Computed values

We ran DFT-PBEsol on a (110) slab of rutile-type SiO₂ (t_film = 14.8 Å) and found that its ionization potential is 7.90 eV. When SiO2 (amorphous) is measured, the ionisation energy is 9.4 eV.
When the (11-20) surface of In2GaAs3 [P3m1] (6.3 Å film) is calculated with PBE+D3(BJ), the ionization potential is 4.81 eV.
We ran DFT (r2SCAN) on a (112̄0) slab of CuPt-ordered Al₀.₅Ga₀.₅As [R3m] (t_film = 10.0 Å) and found that its ionization potential is 5.42 eV.
When a 2D sheet of ordered InTe₀.₅Se₀.₅ [C2/m] (1 monolayer) is calculated with revTPSS, the ionization potential is 5.26 eV.
We ran hybrid DFT (HSE06) on a (100) slab of HfSiSe [P4/nmm] (t_film = 3.6 Å) and found that its ionization potential is 5.09 eV.
We ran DFT-PBEsol on a (100) slab of ferroelectric orthorhombic HfO₂ (t_film = 5.2 Å) and found that its ionization potential is 7.44 eV.
We ran PBE+D3(BJ) on a (112̄0) slab of Cd₃SSeTe [P3m1] (t_film = 8.8 Å) and found that its ionization potential is 5.61 eV.
When a (110) slab of HfSnS₄ [Imma] (t_film = 10.4 Å) is calculated with DFT (r2SCAN), the ionization potential is 6.46 eV.
When a 2D sheet of 1T-HfS₂ (5L) is calculated with PBE0@PBE, the ionization potential is 7.12 eV.
When the (110) surface of Si3C2Ge [C2221] (13.6 Å film) is calculated with HSE03, the ionization potential is 4.97 eV.
When a 2D sheet of HfZr₂S₆ is calculated with DFT-PBEsol, the ionization potential is 6.34 eV.
We ran r2SCAN+D3(BJ) on the (001) surface of CdO [Fm-3m] (4.7 Å film) and found that its ionization potential is 5.00 eV.
We ran HSEsol on a 2D sheet of AuI [P4₂/ncm] (2L) and found that its ionization potential is 5.54 eV.
When a (100) slab of ordered In₀.₈Ga₀.₂As [Imm2] (t_film = 8.6 Å) is calculated with hybrid DFT (HSE06), the ionization potential is 5.33 eV.
We ran DFT (r2SCAN) on a (010) slab of Cd₄S₂SeTe [Cm] (t_film = 4.3 Å) and found that its ionization potential is 6.14 eV.
We ran r2SCAN+D3(BJ) on a sheet of GaS [R-3m] (3 layers) and found that its ionization potential is 6.01 eV. Measurements on GaS (P63/mmc) find an ionisation energy of 6.5 eV (ultraviolet photoemission in ultrahigh vacuum).